DFT results

GeSi5N8 [F-43m] by PBE+rVV10L -> average volume per atom 9 Å3/atom
TiSeTe, isolated sheet by DFT (PBE) (remark: doubtful) -> WF 4.8 eV
RhCo [P-6m2] by MACE-MPA-0 (machine-learned potential) -> bulk modulus 226 GPa
KTaO3 [Cmcm] by hybrid DFT (HSE06) -> calculated direct gap E_g,dir 5.665 eV; vs experiment: KTaO3 (Pm-3m): smallest direct gap = 4.35 eV (single crystal, spectroscopic ellipsometry)
In2GaAlAs4 [Cm], on the lattice of In2GaAlP4 by DFT (r2SCAN) (remark: without LO-TO splitting) -> maximum zone-center phonon frequency (no LO-TO splitting) 405 cm^-1
La2NiZnSb4 [P-4m2], -1.6% biaxial strain in the (110) plane by DFT (PBE) -> average DOS within approximately ±0.2 eV of the Fermi level 0.353 states/eV per atom, E_strain 4.528 meV/atom, average in-plane stress (σ_xx + σ_yy)/2 (tensile > 0) -1.887 GPa
GeSi7 [Pmm2] by GFN1-xTB (tight binding) -> average volume per atom 22 Å3/atom
SrFe2SiO6 [C2] by PBE+U -> largest atomic spin magnetic moment 4.310 μB
AlB3N2P2 [P3m1], at 1.5 GPa by PBE+D3(BJ) -> ΔV/V -1.363 %
AlGa4As5 [I-4] by revTPSS -> enthalpy of formation -0.3 eV/atom
Sc2Ge2Se2S3 [P3m1], -1% biaxial strain in the (0001) plane by PBEsol0 -> calculated direct gap E_g,dir 1.997 eV
monoclinic Ag2CO3, -0.8% uniaxial strain along [010] by DFT (r2SCAN) -> first-shell O bond distance (max.) 1.302 Å, mean ε_trans 0.308 %
Cd4S2SeTe [Pmmm] by DFT (PBEsol) -> average volume per atom 22 Å3/atom
MgZnIn4O8 [F-43m] by SevenNet-0 (machine-learned potential) (remark: without LO-TO splitting) -> maximum zone-center phonon frequency (no LO-TO splitting) 560 cm^-1
Ag4Ga7Al [Amm2] by rSCAN -> average DOS within approximately ±0.4 eV of the Fermi level 0.308 states/eV per atom
RbLiCrO3 [Cmcm] by PBE+U -> average volume per atom 13 Å3/atom